FeCo2Se4 [C2/m] by DFT-PBE -> density of states within about 0.2 eV of the Fermi level 0.570 states/eV per atom, spin polarisation near the Fermi level -2.29 %, largest spin moment on one atom 2.145 μB
AgBiO2 [R-3m] by vdW-DF-cx -> lowest optical phonon at the zone centre (negative if imaginary) 55.98 cm⁻¹
HgCd3S3Se [P3m1] by Stillinger-Weber (force field) -> volume 25.6 Å³/atom
Pb$_3$SnSeTe$_3$ [P4/mmm] by DFT (LDA) -> shear modulus (Hill average) 31.50 GPa, Young's modulus (Hill average) 78.46 GPa, elastic constant C11 93.34 GPa, elastic constant C12 56.14 GPa, elastic constant C13 6.35 GPa, elastic constant C33 138.1 GPa
Zr3CN2 [C2/m], +3% uniaxial strain along [100] by SevenNet-l3i5 (machine-learned potential) -> volume 12.8 Å³/atom
SrCd$_2$F$_6$ [P-3m1], on the lattice of SrCa2F6 by DFT-PBEsol -> mean distance to the nearest neighbour 2.341 Å, mean distance from the Cd site to its 8 nearest neighbours 2.366 Å
CsCl-type rubidium chloride by PBEsol+SOC (remark: doubtful) -> hole mass (harmonic mean over directions) 1.395 m_e
Nb$_2$AsP [Cm], -3% uniaxial strain along [100] by PET-MAD-S 1.6 (machine-learned potential) -> volume 16.5 Å³/atom
NiCuAl$_2$ [P4/mmm], +2.4% biaxial strain in the (001) plane by PW91 -> volume 12.9 Å³/atom
Cd$_4$Te$_3$Se [P-43m] by PET-OMat-S+D3(BJ) (machine-learned potential) (remark: without LO-TO splitting) -> top optical phonon 167 cm-1
HgMgSeTe [R3m], +4.5% shear strain between [11-20] and [0001] by DFT-PBEsol -> mean distance to the nearest neighbour 2.672 Å, shortest distance from Hg to its first shell of neighbours 2.675 Å, longest distance from Hg to its first shell of neighbours 2.783 Å
SnSi$_3$ [R3m], on the lattice of GeSi3 by PET-OMat-S (machine-learned potential) -> lowest optical phonon at the zone centre (negative if imaginary) 40.34 cm⁻¹
Cd$_5$Hg$_3$Te$_8$ [Pm], Pm order with 54% unlike pairs by vdW-DF-cx (remark: doubtful: it includes the strain energy of another functional's geometry) -> energy of formation -0.23 eV/atom
MgZnAsI [P3m1] by DFT-PBEsol -> hole mass (harmonic mean over directions) 0.369 m_e, shear modulus (Hill average) 8.85 GPa, Young's modulus (Hill average) 24.05 GPa, elastic constant C11 56.57 GPa, elastic constant C12 37.44 GPa
Pt$_2$GeSi [Pmc2$_1$] by DFT-PBE -> volume 16.2 Å³/atom
CdTeMoO$_6$ [P-42$_1$m], +2.4% biaxial strain in the (001) plane, other dimensions held by PBE+D3(BJ) -> lowest optical phonon at the zone centre (negative if imaginary) 28.03 cm⁻¹, mean electronic relative permittivity 4.715, long-wavelength refractive index (mean over directions) 2.171, birefringence (extraordinary less ordinary index) -0.262; vs experiment: unstrained CdTeMoO6 (P-421m): size of the birefringence 0.2219 (at 1546.7 nm, optically negative, ordinary less extraordinary index)